First-principles data

MgZnO2 [P3m1]
functional: LDA
volume: 11.4 Å³/atom

Mn3SnP [R-3m]
functional: PBE
volume: 16.7 Å³/atom

WMo2 [P-3m1], -1% (0001) biaxial strain
functional: EAM (force field)
volume: 15.6 Å³/atom

Cd2AsF [R-3m], under an applied pressure of 10 GPa
functional: PET-OMat-S (machine-learned potential)
volume: 16.4 Å³/atom

rorisite (CaFCl)
functional: r2SCAN+D3(BJ)
volume: 16.8 Å³/atom
measured: volume 17.23 Å³/atom (diffraction)

CdSnO3 [Pnma]
functional: PBEsol
volume: 12.2 Å³/atom

GeSiO4 [I41md], -1% (001) biaxial strain
functional: rigid-ion Morse (force field)
volume: 8.8 Å³/atom

InN [F-43m], +3% (111) biaxial strain
functional: PET-MAD-S 1.6 (machine-learned potential)
volume: 16.2 Å³/atom
measured: unstrained InN (P63mc): volume 15.39 Å³/atom (diffraction)